| Formula | Space group | System | Theory | Result | experiment |
|---|---|---|---|---|---|
| W | Im-3m | - | DFT (PBEsol) | lattice constant a 3.155 Å; density 19.44 g/cm³; mean distance to the nearest neighbour 2.732 Å | a = 3.165 Å (powder, X-ray diffraction standard value), density = 19 g/cm³ (drawn) |
| TaPbS2 (tantalum lead sulfide) | P6_3/mmc | -1.6% isotropic strain within the (0001) plane | DFT (PBE) | lattice constant a 3.318 Å; lattice constant c 18.09 Å; density 8.708 g/cm³; mean distance to the nearest neighbour 2.595 Å; shortest distance from S to its first shell of neighbours 2.475 Å; longest distance from S to its first shell of neighbours 2.475 Å | unstrained TaPbS2 (hexagonal, P63/mmc): a = 3.32 Å |
| BiSbO4 | Cmmm | - | DFT (PBE) | lattice constant a 7.190 Å; lattice constant b 7.438 Å; lattice constant c 3.320 Å; density 7.383 g/cm³; mean distance to the nearest neighbour 2.077 Å; shortest distance from O to its first shell of neighbours 1.976 Å | - |
| Ta2MoVC4 (tantalum molybdenum vanadium carbide) | C2/m | +1% isotropic strain within the (001) plane | DFT (r2SCAN) | lattice constant a 10.28 Å; lattice constant b 3.133 Å; lattice constant c 5.355 Å; density 10.90 g/cm³; mean distance to the nearest neighbour 2.165 Å; shortest distance from C to its first shell of neighbours 2.147 Å | - |